Computed values

| formula | space group | system | theory | remark | result | measured |
|---|---|---|---|---|---|---|
| Nb₃Mn₈Ir | No. 156 | V_Mn⁰ (site 2 of 4), 36-atom supercell | GGA-PBEsol | - | N(E) within ~0.4 eV of EF 1.304 states/eV per atom; spin polarization near the Fermi level -0.13 %; net spin magnetisation per cell 0.541 Bohr magnetons; largest local magnetic moment (spin contribution) 0.616 Bohr magnetons | - |
| YCu₂Ga₂ | No. 139 | V_Cu⁰, 25-atom cell, chemical potentials of the pure elements | GGA-PBEsol | - | E_form 0.64 eV | - |
| Fe₂CoNi₄ | No. 160 | Al_Ni (site 3 of 4), 25% Al-doped | GGA-PBEsol | - | cell parameter a 2.534 angstrom; unit-cell edge length c 41.88 angstrom; avg. dopant–NN distance (12 neighbors) 2.501 angstrom; per-atom volume change ΔV/V0 4.775 % | - |
| Ru4FeIr4 | I4/mmm | (100) surface, 8.0 Å film | r2SCAN+rVV10 | - | magnetization M 0.45 μB/atom | - |
| Ca9In4 | I4/m | (101) surface, 9.8 Å film | r²SCAN | - | ⟨dNN⟩ 3.182 angstrom; vertical distance between the film's topmost and bottommost nuclei 8.440 angstrom; minimum interatomic distance 3.101 angstrom | - |
| sillimanite (Al₂SiO₅) | No. 62 | Ni_Al (6-fold site), sublattice concentration 1/8 | GGA-PBEsol | - | computed largest gap near EF 2.747 eV; computed energy gap between occupied and unoccupied states 0.490 eV | undoped Al2SiO5 (Pnma): band gap 9.1 eV (single crystal, XPS valence edge plus core-level electron energy loss onset) |
| (100)-oriented Ag₅F₃Br₂ surface | No. 12 | film 15.4 angstroms in thickness | HSE | - | computed smallest direct gap 1.251 eV | - |
| Zr₄InGe | No. 124 | V_Zr⁰, 24-atom supercell | DFT-LDA | - | N(E) within ~0.4 eV of EF 0.943 states/eV per atom | - |
| Y3Cu2In3 | P31m | neutral In-on-Cu antisite, 24-atom cell, from the pure elements | GGA-PBEsol | - | E_form 0.11 eV | - |
| PdNi₄Cu₄ | No. 139 | - | r²SCAN | - | formation energy per atom 0.03 eV/atom | - |
| Pd₅Ag₂Te | No. 107 | Ag_Pd⁰ (12-fold site), 32-atom cell, chemical potentials of the pure elements | GGA-PBEsol | - | E_form 0.33 eV | - |
| Sc₄AlInSe₂ | No. 10 | - | DFT-LDA | doubtful: it includes the strain energy of another functional's geometry | mixing energy relative to Sc₂InSe and Sc₂AlSe in the R-3m structure 7.341 meV per atom | - |